{"compound": "tetragonal Mg2ZnN2", "space_group": "I4/mmm, no. 139", "method": "GGA-PBEsol", "volume [Å³/atom]": 11.9}
{"compound": "monoclinic Mg4HfSiO8", "space_group": "C2/m, no. 12", "system": "-2% [010] uniaxial strain", "method": "GGA-PBE", "volume [Å³/atom]": 10.9}
{"compound": "Ba2BiTaO6", "space_group": "P4/mmm", "method": "MACE-MPA-0 (machine-learned potential)", "volume [Å³/atom]": 16.4}
{"compound": "monoclinic CuInW2O8", "space_group": "P2, no. 3", "method": "PBE+U", "volume [Å³/atom]": 12.3, "experimental value": "CuInW2O8 (C2/c): volume 11.68 Å³/atom (diffraction)"}
{"compound": "orthorhombic InGa2AlP4", "space_group": "Amm2, no. 38", "system": "(100) biaxial strain, ε = -2%", "method": "GGA-PBEsol", "volume [Å³/atom]": 20.9}
{"compound": "trigonal Pb3HfZr2O9", "space_group": "P3m1, no. 156", "method": "LAK", "volume [Å³/atom]": 15.0}
{"compound": "orthorhombic TlAlZr2O6", "space_group": "Amm2, no. 38", "method": "GGA-PBEsol", "volume [Å³/atom]": 17.8}
{"compound": "hexagonal CoRhAs", "space_group": "P-62m, no. 189", "system": "at 2 gigapascals", "method": "MACE-MPA-0 (machine-learned potential)", "volume [Å³/atom]": 13.8, "experimental value": "CoRhAs (Pnma) at ambient pressure: volume 12.99 Å³/atom (diffraction)"}
{"compound": "Ge3Si", "space_group": "P-3m1", "method": "LDA", "volume [Å³/atom]": 21.9}
{"compound": "rhombohedral Co4GeSi3", "space_group": "R3, no. 146", "system": "(0001) biaxial strain, ε = +1.5%", "method": "SevenNet-0 (machine-learned potential)", "volume [Å³/atom]": 11.4}
{"compound": "tetragonal WGe2", "space_group": "I4/mmm, no. 139", "system": "(100) biaxial strain, ε = -0.5%", "method": "GGA-PBE", "volume [Å³/atom]": 15.3}
{"compound": "orthorhombic PdNi3Si8", "space_group": "Cmmm, no. 65", "method": "MACE-MPA-0 (machine-learned potential)", "volume [Å³/atom]": 14.3}